First-principles data

## Te1 Zn1 (P6_422, #181), +2.25% [0001] uniaxial strain, lateral dimensions fixed
TASK results
calculated direct gap Eg,dir: 1.597 eV
observed: unstrained Te1 Zn1 (F-43m): band gap = 2.26 eV (298 K)

## Br1 Cl2 Cs4 H1 (P2/m, #10)
HSE results
calculated direct gap Eg,dir: 4.392 eV

## Be1 S5 Zn4 (I-4m2, #119)
PBEsol+U results
calculated direct gap Eg,dir: 3.128 eV

## O6 Pb1 S1 Sr1 (P312, #149), fixed SrGeSO6 cell
PBEsol+D3(BJ) results
calculated direct gap Eg,dir: 2.803 eV

## Sb2 Se2 Te1 (R3m, #160)
HSE results
calculated direct gap Eg,dir: 0.610 eV

## Hg2 Mg1 S4 Zn1 (R3m, #160)
HISS+SOC results
calculated direct gap Eg,dir: 1.971 eV

## Cs5 F4 I1 (C2/m, #12)
r2SCAN+D4 results
calculated direct gap Eg,dir: 3.901 eV

## Cu1 K1 Na4 O2 Se1 (P4/mmm, #123), uniaxial strain ε = -3% along [001]
HSEsol results
calculated direct gap Eg,dir: 2.977 eV

## wurtzite AlSb (P6_3mc, #186), (0001) biaxial strain, ε = +0.75%
HSE results
calculated direct gap Eg,dir: 1.494 eV
observed: unstrained AlSb (F-43m): smallest direct gap = 2.21 eV (298 K)

## C4 Si3 Zr1 (Amm2, #38)
HSE results
calculated direct gap Eg,dir: 2.511 eV

## Al3 N4 Sc1 (Pm, #6), (100) biaxial strain, ε = +2%
HSE results
calculated direct gap Eg,dir: 4.600 eV

## scrutinyite-type SnO2
HISS results
calculated direct gap Eg,dir: 4.653 eV
observed: SnO2 (Pbcn): band gap = 3.74 eV (film, optical transmission)

## Cs2KNa3F6 (C2)
r²SCAN results
calculated direct gap Eg,dir: 6.287 eV

## Br2 I1 Sc1 (C2/m, #12), fixed TlBr2I cell
r²SCAN results
remark: doubtful: the gap is so narrow that the bands may be crossed or inverted
calculated direct gap Eg,dir: 0.148 eV

## Hg1 Mg3 S4 (Cmmm, #65)
optB88-vdW results
calculated direct gap Eg,dir: 0.220 eV

## CuScCl4 (I-4), on the lattice of CuInCl4
GGA-PBEsol results
calculated direct gap Eg,dir: 2.327 eV

## wurtzite GaN, uniaxial strain ε = -1.2% along [11-20]
evGW0@r2SCAN results
calculated direct gap Eg,dir: 3.435 eV
observed: unstrained GaN (hexagonal, P63mc): band gap = 3.44 eV (298 K)

## Ga2 N4 Zn1 Zr1 (I-4, #82)
r2SCAN+D3(BJ) results
calculated direct gap Eg,dir: 3.264 eV

## LiNbO3-type ZnTiO3, uniaxial strain ε = -4.5% along [0001]
TPSSh results
calculated direct gap Eg,dir: 4.019 eV
observed: unstrained ZnTiO3 (R-3): band gap = 3.1 eV

## Ge1 O8 Si1 Zr2 (I-4m2, #119)
GW (G₀W₀@HSE06) results
calculated direct gap Eg,dir: 7.642 eV

## C (Fd-3m, #227), uniaxial strain ε = -1.5% along [110]
DD-RSH-CAM results
calculated direct gap Eg,dir: 7.373 eV
observed: C (Fd-3m): smallest direct gap = 7.06 eV (extrapolated to 0 K, by spectroscopic ellipsometry, on type IIa diamond, or 7.14 eV by another analysis of the spectra)

## Ca2LaTaO6 (C2/m)
DSH results
calculated direct gap Eg,dir: 6.418 eV

## WSTe (R3m), -1.5% biaxial strain in the (0001) plane
r2SCAN+D3(BJ) results
calculated direct gap Eg,dir: 1.625 eV

## Cd2 O4 Si1 (I-42d, #122), fixed Zn2SiO4 cell
B1WC results
calculated direct gap Eg,dir: 3.205 eV

## ZrSn2S6 (R-3)
HSE06+D3(BJ) results
calculated direct gap Eg,dir: 1.716 eV
hole effective mass (harmonic mean over directions): 0.561 m0
G_VRH: 24.32 GPa
E_VRH: 61.02 GPa
elastic constant C11: 127.0 GPa
elastic constant C12: 39.80 GPa

## 2H-WSe2 (P63/mmc), -0.5% uniaxial strain along [11-20]
GFN1-xTB (tight binding) results
calculated direct gap Eg,dir: 1.999 eV
observed: unstrained WSe2 (P63/mmc): smallest direct gap = 1.62 eV (spectroscopic ellipsometry)

## Ra2SrCaBr8 (C2/m)
HISS results
calculated direct gap Eg,dir: 5.865 eV

## Cs1 Lu1 Se2 (P6_3/mmc, #194), fixed CsLuS2 cell
LDA results
calculated direct gap Eg,dir: 2.212 eV

## Ga1 O3 Si1 (P-31m, #162)
GGA-PBEsol results
calculated direct gap Eg,dir: 3.752 eV

## Ba2AuAs (Fm-3m), on the lattice of Ba2AuSb
PBEsol+D3(BJ) results
calculated direct gap Eg,dir: 0.715 eV

## α-nitrogen (N)
PBEsol+D3(BJ) results
calculated direct gap Eg,dir: 7.445 eV
observed: N2 (Pa-3): optical gap = 8.5 eV (film, 6 K, VUV absorption)

## Pt1 S4 Se2 Sn2 (C2/m, #12), (100) biaxial strain, ε = -0.5%
rMS-RPBEl results
calculated direct gap Eg,dir: 1.323 eV